SevenNet-l3i5 (machine-learned potential) run on RbAgSiCl6 (P312), at 2 GPa finished: volume = 27 Å³ per atom
MEAM (force field) run on TiNi5 (Cmmm), +1.5% equibiaxial strain in (001) finished: volume = 12 Å³ per atom
DFT-r2SCAN run on Ru5NiSi6 (C2/m), -2% uniaxial strain along [010] finished: volume = 12 Å³ per atom
DFT-r2SCAN run on Hf3Fe (Cmcm) finished: volume = 19 Å³ per atom
DFT (LDA) run on KCo2Se2 (I4/mmm) finished: volume = 18 Å³ per atom
vdW-DF3-opt2 run on hafnium diselenide (HfSe2) (R-3m) finished: volume = 26 Å³ per atom
optB88-vdW run on L12 TiPd3 (Pm-3m), +1.2% equibiaxial strain in (111) finished: volume = 15 Å³ per atom; vs lab value: unstrained TiPd3 (Pm-3m): volume = 13.94 Å³/atom (diffraction)
DFT-r2SCAN run on CuGeSiP3 (Cm) finished: volume = 18 Å³ per atom
DFT-PBEsol run on HfCo6Sn (P4/mmm) finished: volume = 12 Å³ per atom
Stillinger-Weber (force field) run on Cd5HgSSe5 (R3) finished: volume = 27 Å³ per atom
PET-OMat-S (machine-learned potential) run on Co3Cu (P-6m2), -0.8% biaxial strain in the (0001) plane finished: volume = 11 Å³ per atom
DFT-r2SCAN run on Hf4Zn2In5 (P2/m) finished: volume = 20 Å³ per atom
DFT-r2SCAN run on TlNiAlF6 (P312), +3.6% equibiaxial strain in (0001) finished: volume = 16 Å³ per atom
r2SCAN+D3(BJ) run on TiZr2S5Se (Cm), -1.5% equibiaxial strain in (001) finished: volume = 22 Å³ per atom
DFT-r2SCAN run on TaNb2Ru8Co (Cm), -1% equibiaxial strain in (001) finished: volume = 14 Å³ per atom
DFT-r2SCAN run on Fe3In (Fm-3m) finished: volume = 14 Å³ per atom
r2SCAN+D3(BJ) run on C10H16O5 (P1), external pressure of 0.5 GPa finished: volume = 8 Å³ per atom; vs lab value: C10H16O5 (P1) at ambient pressure: volume = 8.60 Å³/atom (200 K, diffraction)
PET-OMat-S (machine-learned potential) run on Mg4ZrTiFe2Rh8 (I4/mmm) finished: volume = 15 Å³ per atom
MACE-MPA-0 (machine-learned potential) run on Cu6TaVTe8 (P-4m2) finished: volume = 27 Å³ per atom
r2SCAN+D4 run on C6Al2Cl10N2S4 (P-1), -2% axial strain in the [001] direction finished: volume = 22 Å³ per atom; vs lab value: unstrained C6Al2Cl10N2S4 (P-1): volume = 22.63 Å³/atom (293 K, diffraction)
PET-MAD-S 1.6 (machine-learned potential) run on ordered SnS0.2Te0.8 (Imm2), external pressure of 8 GPa finished: volume = 27 Å³ per atom
DFT-r2SCAN run on B2Al5As4Bi3 (R3m) finished: volume = 24 Å³ per atom
DFT-PBEsol run on KPN5O2 (P2_1/c) finished: volume = 16 Å³ per atom
MEAM (force field) run on MoPd8 (I4/mmm), +0.75% equibiaxial strain in (001) finished: volume = 15 Å³ per atom
rVV10 run on C5RuSe5 (C2/c) finished: volume = 25 Å³ per atom
MACE-MPA-0 (machine-learned potential) run on TiTaNbMo6 (P312), +1.5% equibiaxial strain in (0001) finished: volume = 16 Å³ per atom
DFT-PBEsol run on AgBi2S3Cl (P2_1/m), +2% equibiaxial strain in (001) finished: volume = 23 Å³ per atom; vs lab value: unstrained AgBi2S3Cl (P21/m): volume = 23.39 Å³/atom (diffraction)
DFT-PBEsol run on SnPtS4 (P-4m2), +2% axial strain in the [001] direction finished: volume = 22 Å³ per atom
SCAN run on lead selenide (PbSe) (Pm-3m), external pressure of 2 GPa finished: volume = 25 Å³ per atom; vs lab value: PbSe (Fm-3m) at ambient pressure: volume = 28.67 Å³/atom (298 K, diffraction)
MACE-MPA-0 (machine-learned potential) run on Ti3NbAl8 (Cm), +1% axial strain in the [010] direction finished: volume = 16 Å³ per atom
DFT-r2SCAN run on EuZnIn (Imm2), +0.8% equibiaxial strain in (001) finished: volume = 25 Å³ per atom
MS0 run on ZnSbAs (P3m1) finished: volume = 21 Å³ per atom